{"formula": "tetragonal Cd6LaSc", "sg": "P4/mmm, tetragonal", "xc": "PET-OMAD-S (machine-learned potential)", "formation energy [eV per atom]": -0.2}
{"formula": "SnS", "sg": "P63mc", "measured": "SnS (Pnma): formation enthalpy -100 kJ/mol, or -0.5182 eV/atom (298 K)", "xc": "GGA-PBEsol", "formation energy [eV per atom]": -0.3}
{"formula": "monoclinic GaNbO4", "sg": "C2/m, monoclinic", "xc": "SCAN", "remark": "doubtful: it includes the strain energy of another functional's geometry", "formation energy [eV per atom]": -2.5}
{"formula": "cubic TaCu", "sg": "Pm-3m, cubic", "xc": "HSE", "remark": "doubtful: it includes the strain energy of another functional's geometry", "formation energy [eV per atom]": 0.2}
{"formula": "triclinic Ga2Al2BAs5", "sg": "P1, triclinic", "case": "ordered, space group P1, 63% unlike pairs", "xc": "GGA-PBEsol", "remark": "doubtful: it relaxed to a cell whose proportions differ from the given one's by over 8%", "formation energy [eV per atom]": -0.2}
{"formula": "tetragonal TaNiCo2", "sg": "P4/mmm, tetragonal", "xc": "PET-OMat-S (machine-learned potential)", "formation energy [eV per atom]": -0.3}
{"formula": "chalcopyrite AgAlS2", "xc": "GGA-PBEsol", "formation energy [eV per atom]": -0.8}
{"formula": "orthorhombic La2NiAuGe4", "sg": "Amm2, orthorhombic", "xc": "GGA-PBEsol", "formation energy [eV per atom]": -0.8}
{"formula": "tetragonal CuTlS2", "sg": "P-4m2, tetragonal", "measured": "CuTlS2 (I-42d): formation enthalpy -98.61 kJ/mol (298 K, EMF with liquid electrolyte)", "xc": "GGA-PBEsol", "formation energy [eV per atom]": -0.2}
{"formula": "tetragonal PdPtSi", "sg": "P4/nmm, tetragonal", "xc": "DFT-LDA", "remark": "doubtful: it includes the strain energy of another functional's geometry", "formation energy [eV per atom]": -0.7}
{"formula": "trigonal NaRuS2", "sg": "P-3m1, trigonal", "xc": "DFT-LDA", "formation energy [eV per atom]": -0.8}
{"formula": "Fe2ZrGe2", "sg": "I4/mmm", "xc": "DFT-LDA", "remark": "doubtful: it includes the strain energy of another functional's geometry", "formation energy [eV per atom]": -0.4}
{"formula": "γ-Cu3Sn", "sg": "Fm-3m", "measured": "Cu3Sn (phase not stated): formation enthalpy -8 kcal/mol, or -0.0867 eV/atom", "xc": "RPA@r2SCAN", "formation energy [eV per atom]": 0.0}
{"formula": "AgGaS2", "sg": "P3m1", "measured": "AgGaS2 (I-42d): formation enthalpy -302.8 kJ/mol, or -0.7846 eV/atom (298 K, EMF)", "xc": "GGA-PBEsol", "formation energy [eV per atom]": -0.4}
{"formula": "orthorhombic Ta2NbC3", "sg": "Cmcm, orthorhombic", "xc": "r²SCAN", "formation energy [eV per atom]": -0.7}
{"formula": "monoclinic SrCd2Cl6", "sg": "C2/m, monoclinic", "xc": "r²SCAN", "formation energy [eV per atom]": -1.8}
{"formula": "tetragonal C4H12Cl2CuN20", "sg": "P4nc, tetragonal", "xc": "r2SCAN+D3(BJ)-ATM", "formation energy [eV per atom]": -0.1}
{"formula": "orthorhombic LuMnAl", "sg": "Imma, orthorhombic", "xc": "r²SCAN", "remark": "doubtful: it includes the strain energy of another functional's geometry", "formation energy [eV per atom]": -0.4}
{"formula": "Ti4C5", "sg": "I4/m", "xc": "RPA@r2SCAN", "formation energy [eV per atom]": 0.0}
{"formula": "monoclinic BaSb3", "sg": "P21/c, monoclinic", "xc": "HSE", "remark": "doubtful: it includes the strain energy of another functional's geometry", "formation energy [eV per atom]": -0.6}
{"formula": "tetragonal Hg2CdSTe2", "sg": "I-4m2, tetragonal", "xc": "DFT-LDA", "formation energy [eV per atom]": -0.2}
{"formula": "tetragonal SrLaRu2Ge2", "sg": "P4mm, tetragonal", "xc": "GGA-PBEsol", "formation energy [eV per atom]": -0.6}
{"formula": "orthorhombic ZrV2C", "sg": "Cmcm, orthorhombic", "xc": "GGA-PBEsol", "formation energy [eV per atom]": -0.4}
{"formula": "Ir3RuTe8", "sg": "R-3", "xc": "HSE", "remark": "doubtful: it includes the strain energy of another functional's geometry", "formation energy [eV per atom]": -0.4}